First-principles data

[PBE] double perovskite AgCs2SbCl6 in Fm-3m, #225, under uniaxial strain of -1% in the [001] direction: volume = 31.8 Å³ per atom [measured: unstrained AgCs2SbCl6 (Fm-3m): volume = 30.32 Å³/atom (213 K, diffraction)]
[PBE+U] Eu2Pt6As3 in I41/amd: largest spin moment on one atom = 6.700 μB
[PET-MAD-S 1.6 (machine-learned potential)] Al5Y2N7 in R-3m, #166 (remark: without LO-TO splitting): highest zone-center phonon frequency = 768 cm⁻¹
[HSEsol] ordered CdSe0.5Te0.5 in R3m, #160, -1.5% (0001) biaxial strain: calculated band gap = 0.92 eV